Computed values

Crystal; Symmetry; Method; Result; expt.
SnTi3; #221; a learned potential, quasi-harmonic to first order, on a structure that the potential relaxed and DFT didn't; "mean linear thermal expansivity at 300 K calculated with a machine-learned force field (MLFF) 9.4 ×10⁻⁶ K⁻¹; mean linear thermal expansion coefficient from 300 to 1000 K predicted by a machine-learning potential 9.8 ×10⁻⁶ K⁻¹; thermodynamic Grüneisen parameter at 300 K computed with a machine-learned interatomic potential 1.48; (∂P/∂T)_V at 300 K from a machine-learned interatomic potential 3.21 MPa/K; linear thermal expansion coefficient along the a axis at 300 K from a machine-learning potential 9.4 ×10⁻⁶ K⁻¹; αb (300 K, MLIP) 9.4 ×10⁻⁶ K⁻¹"; -
ordered YTe0.5S0.5; #160; a learned potential, quasi-harmonic to first order, on a structure that the potential relaxed and DFT didn't; "mean linear thermal expansivity at 300 K calculated with a machine-learned force field (MLFF) 10.0 ×10⁻⁶ K⁻¹; mean linear thermal expansion coefficient from 300 to 1000 K predicted by a machine-learning potential 10.5 ×10⁻⁶ K⁻¹; thermodynamic Grüneisen parameter at 300 K computed with a machine-learned interatomic potential 1.59; (∂P/∂T)_V at 300 K from a machine-learned interatomic potential 2.54 MPa/K; linear thermal expansion coefficient along the a axis at 300 K from a machine-learning potential 10.1 ×10⁻⁶ K⁻¹; αb (300 K, MLIP) 10.1 ×10⁻⁶ K⁻¹"; -
half-Heusler IrZrAs; -; a learned potential, quasi-harmonic to first order, on a structure that the potential relaxed and DFT didn't; "mean linear thermal expansivity at 300 K calculated with a machine-learned force field (MLFF) 6.2 ×10⁻⁶ K⁻¹; mean linear thermal expansion coefficient from 300 to 1000 K predicted by a machine-learning potential 6.5 ×10⁻⁶ K⁻¹; thermodynamic Grüneisen parameter at 300 K computed with a machine-learned interatomic potential 1.61; (∂P/∂T)_V at 300 K from a machine-learned interatomic potential 3.32 MPa/K; linear thermal expansion coefficient along the a axis at 300 K from a machine-learning potential 6.2 ×10⁻⁶ K⁻¹; αb (300 K, MLIP) 6.2 ×10⁻⁶ K⁻¹"; -
Ga3CuP2Se2; #115; a learned potential, quasi-harmonic to first order, on a structure that the potential relaxed and DFT didn't; "mean linear thermal expansivity at 300 K calculated with a machine-learned force field (MLFF) 6.2 ×10⁻⁶ K⁻¹; mean linear thermal expansion coefficient from 300 to 1000 K predicted by a machine-learning potential 6.9 ×10⁻⁶ K⁻¹; thermodynamic Grüneisen parameter at 300 K computed with a machine-learned interatomic potential 0.84; (∂P/∂T)_V at 300 K from a machine-learned interatomic potential 1.50 MPa/K; linear thermal expansion coefficient along the a axis at 300 K from a machine-learning potential 4.9 ×10⁻⁶ K⁻¹; αb (300 K, MLIP) 4.9 ×10⁻⁶ K⁻¹"; -
AlScCO; #166; a learned potential, quasi-harmonic to first order, on a structure that the potential relaxed and DFT didn't; "mean linear thermal expansivity at 300 K calculated with a machine-learned force field (MLFF) 5.2 ×10⁻⁶ K⁻¹; mean linear thermal expansion coefficient from 300 to 1000 K predicted by a machine-learning potential 6.9 ×10⁻⁶ K⁻¹; thermodynamic Grüneisen parameter at 300 K computed with a machine-learned interatomic potential 1.13; (∂P/∂T)_V at 300 K from a machine-learned interatomic potential 2.84 MPa/K; linear thermal expansion coefficient along the a axis at 300 K from a machine-learning potential 6.7 ×10⁻⁶ K⁻¹; αb (300 K, MLIP) 6.7 ×10⁻⁶ K⁻¹"; -
Al3ZnIr4; #47; a learned potential, quasi-harmonic to first order, on a structure that the potential relaxed and DFT didn't; "mean linear thermal expansivity at 300 K calculated with a machine-learned force field (MLFF) 7.4 ×10⁻⁶ K⁻¹; mean linear thermal expansion coefficient from 300 to 1000 K predicted by a machine-learning potential 8.0 ×10⁻⁶ K⁻¹; thermodynamic Grüneisen parameter at 300 K computed with a machine-learned interatomic potential 1.91; (∂P/∂T)_V at 300 K from a machine-learned interatomic potential 5.34 MPa/K; linear thermal expansion coefficient along the a axis at 300 K from a machine-learning potential 7.3 ×10⁻⁶ K⁻¹; αb (300 K, MLIP) 7.6 ×10⁻⁶ K⁻¹"; -
chalcopyrite ZnGeP2; #122; a learned potential, quasi-harmonic to first order, on a structure that the potential relaxed and DFT didn't; "mean linear thermal expansivity at 300 K calculated with a machine-learned force field (MLFF) 5.5 ×10⁻⁶ K⁻¹; mean linear thermal expansion coefficient from 300 to 1000 K predicted by a machine-learning potential 6.3 ×10⁻⁶ K⁻¹; thermodynamic Grüneisen parameter at 300 K computed with a machine-learned interatomic potential 0.77; (∂P/∂T)_V at 300 K from a machine-learned interatomic potential 1.40 MPa/K; linear thermal expansion coefficient along the a axis at 300 K from a machine-learning potential 6.2 ×10⁻⁶ K⁻¹; αb (300 K, MLIP) 6.2 ×10⁻⁶ K⁻¹"; linear thermal expansion coefficient 5 10⁻⁶/K (tetragonal, single crystal, along c)
MoYN3; #15; a learned potential, quasi-harmonic to first order, on a structure that the potential relaxed and DFT didn't; "mean linear thermal expansivity at 300 K calculated with a machine-learned force field (MLFF) 9.2 ×10⁻⁶ K⁻¹; mean linear thermal expansion coefficient from 300 to 1000 K predicted by a machine-learning potential 10.3 ×10⁻⁶ K⁻¹; thermodynamic Grüneisen parameter at 300 K computed with a machine-learned interatomic potential 0.94; (∂P/∂T)_V at 300 K from a machine-learned interatomic potential 2.01 MPa/K"; -
Co2YSi2; #139; a learned potential, quasi-harmonic to first order, on a structure that the potential relaxed and DFT didn't; "mean linear thermal expansivity at 300 K calculated with a machine-learned force field (MLFF) 8.4 ×10⁻⁶ K⁻¹; mean linear thermal expansion coefficient from 300 to 1000 K predicted by a machine-learning potential 9.3 ×10⁻⁶ K⁻¹; thermodynamic Grüneisen parameter at 300 K computed with a machine-learned interatomic potential 1.51; (∂P/∂T)_V at 300 K from a machine-learned interatomic potential 3.74 MPa/K; linear thermal expansion coefficient along the a axis at 300 K from a machine-learning potential 9.0 ×10⁻⁶ K⁻¹; αb (300 K, MLIP) 9.0 ×10⁻⁶ K⁻¹"; -
PdAu; R-3m; a learned potential, quasi-harmonic to first order, on a structure that the potential relaxed and DFT didn't; "mean linear thermal expansivity at 300 K calculated with a machine-learned force field (MLFF) 11.4 ×10⁻⁶ K⁻¹; mean linear thermal expansion coefficient from 300 to 1000 K predicted by a machine-learning potential 11.6 ×10⁻⁶ K⁻¹; thermodynamic Grüneisen parameter at 300 K computed with a machine-learned interatomic potential 2.48; (∂P/∂T)_V at 300 K from a machine-learned interatomic potential 6.34 MPa/K; linear thermal expansion coefficient along the a axis at 300 K from a machine-learning potential 11.5 ×10⁻⁶ K⁻¹; αb (300 K, MLIP) 11.5 ×10⁻⁶ K⁻¹"; -
Hf3Ba4O10; #139; a learned potential, quasi-harmonic to first order, on a structure that the potential relaxed and DFT didn't; "mean linear thermal expansivity at 300 K calculated with a machine-learned force field (MLFF) 6.8 ×10⁻⁶ K⁻¹; mean linear thermal expansion coefficient from 300 to 1000 K predicted by a machine-learning potential 7.6 ×10⁻⁶ K⁻¹; thermodynamic Grüneisen parameter at 300 K computed with a machine-learned interatomic potential 1.31; (∂P/∂T)_V at 300 K from a machine-learned interatomic potential 2.96 MPa/K; linear thermal expansion coefficient along the a axis at 300 K from a machine-learning potential 5.9 ×10⁻⁶ K⁻¹; αb (300 K, MLIP) 5.9 ×10⁻⁶ K⁻¹"; -
ilmenite-type MgGeO3; R-3; a learned potential, quasi-harmonic to first order, on a structure that the potential relaxed and DFT didn't; "mean linear thermal expansivity at 300 K calculated with a machine-learned force field (MLFF) 6.8 ×10⁻⁶ K⁻¹; mean linear thermal expansion coefficient from 300 to 1000 K predicted by a machine-learning potential 8.7 ×10⁻⁶ K⁻¹; thermodynamic Grüneisen parameter at 300 K computed with a machine-learned interatomic potential 1.28; (∂P/∂T)_V at 300 K from a machine-learned interatomic potential 3.82 MPa/K; linear thermal expansion coefficient along the a axis at 300 K from a machine-learning potential 6.0 ×10⁻⁶ K⁻¹; αb (300 K, MLIP) 6.0 ×10⁻⁶ K⁻¹"; linear thermal expansion coefficient 7.77 10⁻⁶/K (333 K, X-ray powder diffraction), linear thermal expansion coefficient 6.84 10⁻⁶/K (in the basal plane, 315 K, X-ray powder diffraction)
MgCN2; #166; a learned potential, quasi-harmonic to first order, on a structure that the potential relaxed and DFT didn't; "mean linear thermal expansivity at 300 K calculated with a machine-learned force field (MLFF) 10.7 ×10⁻⁶ K⁻¹; mean linear thermal expansion coefficient from 300 to 1000 K predicted by a machine-learning potential 12.5 ×10⁻⁶ K⁻¹; thermodynamic Grüneisen parameter at 300 K computed with a machine-learned interatomic potential 1.23; (∂P/∂T)_V at 300 K from a machine-learned interatomic potential 3.01 MPa/K; linear thermal expansion coefficient along the a axis at 300 K from a machine-learning potential 15.0 ×10⁻⁶ K⁻¹; αb (300 K, MLIP) 15.0 ×10⁻⁶ K⁻¹"; -